Simulation summary

TiW2Mo4Al [R3m, rhombohedral] / GGA-PBEsol / density of states within about 0.4 eV of the Fermi energy 0.823 states/eV per atom
Mg2Hg3ZnS6 [P3m1, trigonal] / GGA-PBEsol / hole conductivity effective mass (directional harmonic mean) 0.267 m_0 / G_H 17.47 GPa / Young's modulus E in the Hill approximation 47.83 GPa / single-crystal elastic constant C11 84.16 GPa / single-crystal elastic constant C12 51.21 GPa
Rh2CoRuAl4 [R-3m, rhombohedral] / PET-OMat-S (machine-learned potential) / G_H 109.5 GPa / Young's modulus E in the Hill approximation 274.9 GPa / single-crystal elastic constant C11 336.6 GPa / single-crystal elastic constant C12 115.2 GPa / single-crystal elastic constant C13 110.4 GPa / single-crystal elastic constant C33 342.4 GPa
Ir3Ni4 [C2/m, monoclinic] / LDA / calculated band gap 0.00 eV
SrMg2Ti2O7 [P1, triclinic], Cm order with 67% unlike pairs / GGA-PBEsol (remark: doubtful: it relaxed to a cell whose proportions differ from the given one's by over 8%) / configurational energy (Imm2 ordering taken as zero) 119.3 meV per atom
Cd4Zn3S6Se [R3m, rhombohedral] / GGA-PBEsol / hole conductivity effective mass (directional harmonic mean) 0.389 m_0
Ni2MoS2Se4 [P3m1], on the lattice of V2MoS2Se4 / r²SCAN+rVV10 / avg. NN distance r_NN 2.394 Å / average Ni-site bond length (6 nearest neighbors) 2.380 Å
C3H5N9 [P-1, triclinic], +3% biaxial strain in the (001) plane, other dimensions held / evGW0@r²SCAN / calculated smallest valence-to-conduction band gap at the same k-point 7.210 eV
triclinic tetrathiafulvalene (C6H4S4) / r²SCAN+rVV10 / volume per atom 13.9 Å³/atom; vs measured: volume = 14.46 Å³/atom (100 K, diffraction)
sodium hexafluorohafnate(IV) [P-31m, trigonal] / GGA-PBEsol (remark: doubtful) / hole conductivity effective mass (directional harmonic mean) 8.843 m_0
RuPt4Zn [P4/mmm, tetragonal] / LDA / density of states within about 0.2 eV of the Fermi energy 0.831 states/eV per atom
HfPd3Te2Se6 [P1] / PET-OMAD-S (machine-learned potential) / K_0 51 GPa
VGaO3 [R3c, rhombohedral] / r²SCAN / formation energy from the elements -2.35 eV per atom
Na2Zn7Al [P-4m2, tetragonal] / HSE / density of states within about 0.2 eV of the Fermi energy 0.390 states/eV per atom
La3RuAl [Fmmm, orthorhombic] / GGA-PBEsol / density of states within about 0.2 eV of the Fermi energy 0.766 states/eV per atom
ordered Na0.5Rb0.5LaO2 [P-6m2, hexagonal] / GW (G0W0@r²SCAN) / calculated smallest valence-to-conduction band gap at the same k-point 5.324 eV
Mg3Cu4Al [I4/mmm, tetragonal] / HSE / K_0 78 GPa
ordered WS0.5Se1.5 [P3m1, trigonal] / rev-vdW-DF2 / volume per atom 19.9 Å³/atom
Pt5AlGe [P4/mmm] / LDA / formation energy from the elements -0.58 eV per atom
Ti2NiF9 [P-3m1, trigonal] / HSE12 / total magnetic moment per atom 0.25 Bohr magnetons per atom
1T-SnSe2 [P-3m1], -0.75% biaxial strain in the (10-10) plane / HSE06+D3 / calculated smallest valence-to-conduction band gap at the same k-point 1.917 eV / hole conductivity effective mass (directional harmonic mean) 0.411 m_0 / strain energy 0.264 meV per atom / mean in-plane stress σ_∥ (positive = tensile) -0.497 GPa; vs measured: unstrained SnSe2 (CdI2 type, P-3m1): smallest direct gap = 1.62 eV (single crystal, 300 K, forbidden direct transitions, optical absorption edge)
ordered RhI2.5Br0.5 [Cm, monoclinic] / LDA / volume per atom 29.5 Å³/atom
NaCl-type scandium monophosphide / HSE12s / density of states within about 0.2 eV of the Fermi energy 0.077 states/eV per atom
Hf2Mo [C2/m, monoclinic] / GGA-PBEsol / min. optical phonon freq. at Γ (imag. as negative) 92.88 1/cm